r2SCAN gives the (001) surface plane of Ni<sub>8</sub>Te (I4/mmm) (film 7.2 angstroms in thickness) a calculated E<sub>g</sub> of 0.00 eV.

HSEsol predicts that YCo<sub>2</sub>Ge<sub>2</sub> (P4/nmm) has a calculated E<sub>g</sub> of 0.00 eV.

PBEsol gives the (100) surface of Li2MnTeO6 (C2) (9.5 Å film) a calculated E<sub>g</sub> of 0.16 eV.

HSE06 gives YScO<sub>3</sub> (Pmn2<sub>1</sub>) a calculated E<sub>g</sub> of 3.74 eV. Measurements on YScO3 (phase not stated) find a band gap of 5.8 eV (film, co-sputtered on Ge).

HSE06 gives the (010) surface plane of Ti<sub>3</sub>Ir<sub>2</sub>CuGaAl<sub>2</sub> (Amm2) (film 18.6 angstroms in thickness) a calculated E<sub>g</sub> of 0.00 eV.

HSE06 gives Pt<sub>5</sub>In<sub>2</sub> (Cccm) a calculated E<sub>g</sub> of 0.00 eV.

PBEsol gives Zn2CdTe3 (Cmc21) a calculated E<sub>g</sub> of 1.04 eV.

PBEsol gives Pd (R-3m) a calculated E<sub>g</sub> of 0.00 eV. Measurements on Pd (phase not stated) find a band gap of 0 eV (a metal, no gap).

PBEsol gives the (110) surface plane of MgAgBi (F-43m) (film 7.0 angstroms in thickness) a calculated E<sub>g</sub> of 0.00 eV.

SOGGA predicts that the (110) surface plane of PdAu<sub>8</sub> (I4/mmm) (film 18.2 angstroms in thickness) has a calculated E<sub>g</sub> of 0.00 eV.

HSE06 predicts that CsKMg<sub>2</sub>Sb<sub>2</sub> (P4mm) has a calculated E<sub>g</sub> of 1.63 eV.

optPBE-vdW predicts that the (10-10) surface of Hf2Co3Ge (P63/mmc) (8.6 Å film) has a calculated E<sub>g</sub> of 0.00 eV.

HISS gives the (0001) surface plane of Sc<sub>4</sub>Rh<sub>2</sub>Ga (R-3m) (film 7.3 angstroms in thickness) a calculated E<sub>g</sub> of 0.00 eV.

PBEsol+U gives a (101) film of EuRu2As2 (about 8 Å thick) a calculated E<sub>g</sub> of 0.00 eV.

HSE06 gives the (11-20) surface plane of Sr<sub>6</sub>Pt<sub>2</sub>Au (P-31m) (film 7.4 angstroms in thickness) a calculated E<sub>g</sub> of 0.00 eV.

optB88-vdW gives the (110) surface of Ba2GaSn6 (Fm-3m) (7.2 Å film) a calculated E<sub>g</sub> of 0.00 eV.

HSEsol gives the (11-20) surface plane of Zr<sub>2</sub>AlC (R-3m) (film 4.9 angstroms in thickness) a calculated E<sub>g</sub> of 0.00 eV.

HSE06 gives AgCu<sub>2</sub>I<sub>4</sub> (C2) a calculated E<sub>g</sub> of 0.00 eV.

HSE06 predicts that a (010) film of TiW2NbO8 (about 10 Å thick (on the ordered crystal's own axes)) has a calculated E<sub>g</sub> of 0.00 eV.

HSE06 gives the (010) surface plane of La<sub>3</sub>Rh<sub>2</sub>In<sub>3</sub> (C2/m) (film 9.6 angstroms in thickness) a calculated E<sub>g</sub> of 0.00 eV.

HSE06 gives Rb<sub>2</sub>RhCo<sub>2</sub>S<sub>4</sub> (Fmmm) a calculated E<sub>g</sub> of 1.55 eV.

HSE06 gives the (100) surface plane of In<sub>2</sub>GaAsSb<sub>2</sub> (I-4m2) (film 11.0 angstroms in thickness) a calculated E<sub>g</sub> of 1.02 eV.

PBEsol gives the (101) surface of Ir4Cu (I4/m) (9.6 Å film) a calculated E<sub>g</sub> of 0.00 eV.

HSE06 gives the (110) surface of Ti2RuRh (Fm-3m) (4.3 Å film) a calculated E<sub>g</sub> of 0.00 eV.

HISS gives the (100) surface plane of arsenopyrite-type RhP<sub>2</sub> (film 15.8 angstroms in thickness) a calculated E<sub>g</sub> of 0.44 eV. Experimentally, bulk RhP2 (P21/c) has an optical gap of 1.0 eV (powder, 298 K, approximate, diffuse reflectance).

r2SCAN predicts that PdZrAs2 (P4/nmm) has a calculated E<sub>g</sub> of 0.00 eV.

v2-sregTM gives the (010) surface of InGaAlP3 (Cc) (17.8 Å film) a calculated E<sub>g</sub> of 1.37 eV.

rMS-RPBEl predicts that Ba<sub>4</sub>SnGeP<sub>4</sub> (P2<sub>1</sub>) has a calculated E<sub>g</sub> of 0.67 eV.

HSE06 predicts that La<sub>2</sub>Zr<sub>2</sub>O<sub>5</sub>Te<sub>2</sub> (I4/mmm) has a calculated E<sub>g</sub> of 1.82 eV.

HISS+SOC gives the (001) surface plane of LaVO<sub>4</sub> (I4<sub>1</sub>/a) (film 11.9 angstroms in thickness) a calculated E<sub>g</sub> of 5.35 eV. Measurements on bulk LaVO4 (monoclinic monazite, P21/c) find a band gap of 3.4 eV (powder, 300 K, diffuse reflectance).

r2SCAN predicts that the (010) surface plane of Cs<sub>2</sub>K<sub>2</sub>OsO<sub>4</sub> (C2/m) (film 12.8 angstroms in thickness) has a calculated E<sub>g</sub> of 0.46 eV.

CAM-B3LYP gives Ir<sub>4</sub>P<sub>3</sub>N<sub>5</sub> (P1) a calculated E<sub>g</sub> of 3.76 eV.